PbCu2As2 [#122] | PBEsol+D3 | volume: 20.8 Å^3/atom
Ni2MgO3 [#71] | r2SCAN | volume: 9.2 Å^3/atom
Hf2Nb2WC5 [R3m], +1.6% biaxial strain in the (0001) plane | MACE-MPA-0 (machine-learned potential) | volume: 11.8 Å^3/atom
NaCN [#9], at 0.5 GPa | PBEsol | volume: 15.8 Å^3/atom
NiAs-type TiSe [#194] | r2SCAN+SOC | volume: 17.1 Å^3/atom [lab value: volume = 17.06 Å³/atom (diffraction)]
WNbTi2C3 [#8], -1.2% biaxial strain in the (001) plane | PET-MAD-S 1.6 (machine-learned potential) | volume: 11.4 Å^3/atom
Hf2SnSSe5 [Cm] | r2SCAN+D3(BJ) | volume: 25.4 Å^3/atom
TiAl2 [I41/amd], -2.4% biaxial strain in the (100) plane | EAM (force field) | volume: 16.2 Å^3/atom [lab value: unstrained TiAl2 (Cmmm): volume = 16.09 Å³/atom (diffraction)]
ScLuSi2 [#38] | HSEsol | volume: 18.6 Å^3/atom
MnAl2B2 [P4/mbm] | HSE06 (remark: doubtful) | volume: 10.3 Å^3/atom
Pt3Mo [#194] | HSE06 | volume: 15.0 Å^3/atom
sphalerite-type CdSe, +0.8% biaxial strain in the (110) plane | PBEsol | volume: 28.2 Å^3/atom [lab value: unstrained CdSe (P63mc): volume = 28.05 Å³/atom (diffraction)]